Simulation summary

Si8C8H3 in P63
functional: r²SCAN
bulk elastic modulus: 150 GPa

SrHgO$_2$ in R$\bar{3}$m, #166
functional: r²SCAN
bulk elastic modulus: 63 GPa

zinc-blende manganese selenide in F$\bar{4}$3m, #216
functional: r²SCAN+rVV10
bulk elastic modulus: 54 GPa

La$_2$RhIrO$_6$ in C2/m, #12
functional: r²SCAN
bulk elastic modulus: 199 GPa

B$_2$AsP in I$\bar{4}$2d, #122
functional: r²SCAN
bulk elastic modulus: 155 GPa

YSi$_9$O$_2$ in P$\bar{3}$m1, #164
functional: r²SCAN
bulk elastic modulus: 106 GPa

C38-type manganese aluminum germanide
functional: r²SCAN
bulk elastic modulus: 110 GPa

AgGaS$_2$ (silver gallium sulfide) in Pmc2$_1$, #26
functional: r²SCAN
bulk elastic modulus: 67 GPa
experiment: AgGaS2 (chalcopyrite, I-42d): bulk modulus 67 GPa

RbSr$_2$BiO$_5$ in Immm, #71
functional: r²SCAN
bulk elastic modulus: 87 GPa

Au$_3$Ge$_5$P$_6$ in I$\bar{4}$3m, #217
functional: r²SCAN+rVV10
bulk elastic modulus: 87 GPa

Mn$_6$Ti$_5$Ge$_7$O$_{30}$ in P$\bar{1}$, #2
functional: r²SCAN+U
bulk elastic modulus: 132 GPa

CsSb in Pnma
functional: r²SCAN+rVV10
bulk elastic modulus: 15 GPa

Ag2MgSiTe4 in I-42m
functional: r²SCAN+rVV10
bulk elastic modulus: 46 GPa

Sr$_8$Mg$_2$NiPt in Imm2, #44
functional: r²SCAN
bulk elastic modulus: 22 GPa

MoGeSi in I4mm, #107
functional: r²SCAN
bulk elastic modulus: 196 GPa

VSi$_2$ (vanadium disilicide) in F222, #22
functional: r²SCAN
bulk elastic modulus: 189 GPa
experiment: VSi2 (P6222): bulk modulus 167.2 GPa (single crystal, Hill average of measured single-crystal elastic constants)